With PET-MAD-S 1.6 (machine-learned potential), we obtain for Ba2WAlO6 in Fm-3m, cubic a volume of 12.4 Å3/atom.

Calculations on Ti3Mg2 in R-3m, rhombohedral (-1.6% isotropic strain within the (0001) plane) with LDA (VWN) yield a magnetic moment per atom of 0.30 Bohr magnetons per atom.

Calculations on LaCo2Ge2 in I4/mmm with PBEsol+SOC yield a mean density of states in a window of roughly ±0.2 eV centred on EF of 0.896 states/eV per atom.

Calculations on In2LuAlS6 in R3, rhombohedral with DFT-r2SCAN yield a ΔHf of -1.25 eV/atom.

With MVS, we obtain for Li4BaBi2 in R-3m an effective mass of electrons of 0.41 m_e.

Calculations on Ba2ScAgO4 in P4/mmm, tetragonal with DFT-HSE06 yield a volume of 17.9 Å3/atom.

With DFT-r2SCAN, we obtain for YRhAgZn in F-43m a mass per unit volume of 8.429 g cm⁻³, a mean NN distance of 2.858 Å, a unit cell dimension a of 6.601 Å and an average of the 8 shortest interatomic distances from the Ag site of 2.858 Å.

With PET-OMat-S (machine-learned potential), we obtain for YScIn2N4 in P-42m a ΔHf of -0.76 eV/atom.

Calculations on Ti4BC3 in Cm, monoclinic with BLYP (remark: doubtful: it includes the strain energy of another functional's geometry) yield a ΔHf of -0.51 eV/atom.

Calculations on Cu2Si in Immm, orthorhombic with optB88-vdW yield a ΔHf of 0.09 eV/atom.

With PET-OMAD-S+D3(BJ) (machine-learned potential), we obtain for BiTlSe3 in R3m, rhombohedral (in the BiInSe3 lattice) (remark: without LO-TO splitting) a highest Γ-point phonon frequency of 176 1/cm.

In the lab, Ca3N2 (α, anti-bixbyite, Ia-3) shows a band gap of 1.55 eV. With DFT-HSE06, we obtain for Ca3N2 in P-3m1, trigonal a theoretical band gap of 2.81 eV.

With DFT-r2SCAN, we obtain for EuMnSbF in Pmmn, orthorhombic (at p = 4.5 GPa) a magnetic moment per atom of 0.00 Bohr magnetons per atom.

Calculations on Pb2TeCl2 in R-3m with optB88-vdW yield an effective mass of electrons of 0.25 m_e.

With DFT-r2SCAN, we obtain for BeSnSSe in P3m1, trigonal (remark: doubtful: it relaxed to a cell whose proportions differ from the given one's by over 8%) a volume of 26.6 Å3/atom.

Calculations on Zr3S5Se in Cm, monoclinic with r²SCAN+D3(BJ) yield a ΔHf of -1.83 eV/atom.

With DFT-PBEsol, we obtain for FrAlS2 in C2/c, monoclinic a ΔHf of -1.32 eV/atom.

Calculations on SrPbHg2O2S2 in P3m1, trigonal with DFT (LDA) yield a theoretical lowest direct band-gap energy E_dir of 0.987 eV.

Calculations on YTiAg4 in Cmmm, orthorhombic (in the YScAg4 lattice) with HSE12s (remark: doubtful: the cells may be in different spin or electronic states, so their differences needn't come from the stated change) yield a mean density of states in a window of roughly ±0.2 eV centred on EF of 0.378 states/eV per atom, a DOS spin polarization near EF of -1.71 % and a maximum local spin moment of 1.627 μ_B.

Calculations on Mo2SiP in P4mm, tetragonal with HSE12s yield a mean density of states in a window of roughly ±0.2 eV centred on EF of 0.301 states/eV per atom and an average band velocity magnitude at EF of 5.758 10⁵ m/s.

With PET-OMat-S (machine-learned potential), we obtain for AgCd2InS4 in I-42m, tetragonal (-4.5% isotropic strain within the (001) plane) a frequency of the lowest Γ-point optical mode (negative values denote imaginary frequencies) of 38.87 1/cm.

With DFT-r2SCAN, we obtain for Pd3InSn2 in Cmmm a volume of 20.4 Å3/atom.

In the lab, TiCo2Al (Fm-3m) shows an ordered moment of 0.35 μB (for Co). Calculations on Heusler TiCo2Al with DFT (LDA) yield a mean density of states in a window of roughly ±0.2 eV centred on EF of 0.750 states/eV per atom, an average band velocity magnitude at EF of 2.523 10⁵ m/s, a DOS spin polarization near EF of 23.77 % and a maximum local spin moment of 0.396 μ_B.

Calculations on TiWCrC3 in P3m1, trigonal (in the TiWTaC3 lattice) with DFT-r2SCAN yield a theoretical band gap of 0.00 eV.

With DFT-r2SCAN, we obtain for ZrRu2Si2 in I4/mmm, tetragonal an out-of-plane (c-axis) ρλ product of 9.899 10⁻¹⁶ Ω m².

With r²SCAN+D3(BJ), we obtain for K2PCl5 in I4mm (remark: without LO-TO splitting) a highest Γ-point phonon frequency of 494 1/cm.

With DFT-r2SCAN, we obtain for AlGa2B2P5 in R3m, rhombohedral (at p = 1.5 GPa) a volume of 16.6 Å3/atom.

With r²SCAN+SOC, we obtain for SrMg2Sn2 in I4/mmm a mean density of states in a window of roughly ±0.2 eV centred on EF of 0.293 states/eV per atom.

Calculations on NaLuS2 in R-3m with DFT-PBEsol yield an ω_max(Γ) of the simulation cell of 283.2 1/cm.

With r²SCAN+SOC, we obtain for CsLi2F3 in Immm a ΔHf of -3.01 eV/atom.

With DFT (LDA), we obtain for In2PbCl2Br2 in C2/m, monoclinic (remark: doubtful: it includes the strain energy of another functional's geometry) a ΔHf of -0.95 eV/atom.

With DFT-r2SCAN, we obtain for Cu2MnSiSe4 in I-42m, tetragonal a maximum local spin moment of 4.423 μ_B.